First-principles data

crystal & space group & functional & remark & volume [Å³/atom] & observed \\
\hline
tetragonal MnCo4Ga5 & P4/mmm & r²SCAN & doubtful & 12.0 & - \\
orthorhombic Ti3SnO & Cmcm & r²SCAN & - & 14.9 & - \\
orthorhombic Ce4B3C5 & Pmm2 & SevenNet-0 (machine-learned potential) & - & 13.1 & - \\
orthorhombic TaTi3Ru4Ni4Pt4 & Immm & r²SCAN & - & 13.7 & - \\
tetragonal Ti2Ga5 & P4/mbm & PET-OMat-S (machine-learned potential) & - & 16.9 & - \\
orthorhombic Ga2Te5 (digallium pentatelluride) & Cmc21 & r2SCAN+D3(BJ) & - & 32.4 & - \\
trigonal PdNiCuIn2 & P3m1 & r²SCAN & - & 16.9 & - \\
orthorhombic Sc7Ge2Te2 & Imm2 & PBEsol & - & 21.6 & - \\
monoclinic AgZnGaSe3 & Cm & PBEsol & - & 23.7 & - \\
monoclinic Sc6HfZrO2 & Cm & r²SCAN & - & 19.0 & - \\
Sr6Zn5Al & Cmmm & PET-OMAD-S (machine-learned potential) & - & 28.3 & - \\
tetragonal KNaMoO2F4 & P4/nmm & PET-OMat-S (machine-learned potential) & - & 17.3 & - \\
tetragonal Hf2PdH2 & I4/mmm & r²SCAN & - & 12.5 & - \\
tetragonal NaTlO2 & I41/amd & PBEsol & - & 13.5 & - \\
monoclinic FeCo4Ni8 & C2/m & CHGNet 0.3.0 (machine-learned potential) & - & 10.8 & - \\
orthorhombic SrCuZn2Ga & Imm2 & r²SCAN & - & 19.4 & - \\
rhombohedral Al2SnI6 & R3 & rev-vdW-DF2 & - & 40.4 & - \\
monoclinic KAsF6 (potassium hexafluoroarsenate(V)) & C2/m & PET-MAD-S 1.6 (machine-learned potential) & - & 14.8 & KAsF6 (R-3): volume 14.17 Å³/atom (291 K, diffraction) \\
AlV3O6 & Cm & r²SCAN & - & 9.9 & - \\
monoclinic Cd3SSeTe & Cc & PET-OMat-S (machine-learned potential) & - & 30.5 & - \\
MgZn2Sn5O8 & Pmm2 & rVV10 & - & 17.4 & - \\
orthorhombic LaScAs2Te2 & Pmn21 & HSE06 & - & 25.2 & - \\
BaMn2PAs & I4mm & MACE-MPA-0 (machine-learned potential) & - & 19.5 & - \\
tetragonal Sc4Rh3Cu & P4/mmm & SevenNet-l3i5 (machine-learned potential) & - & 17.0 & - \\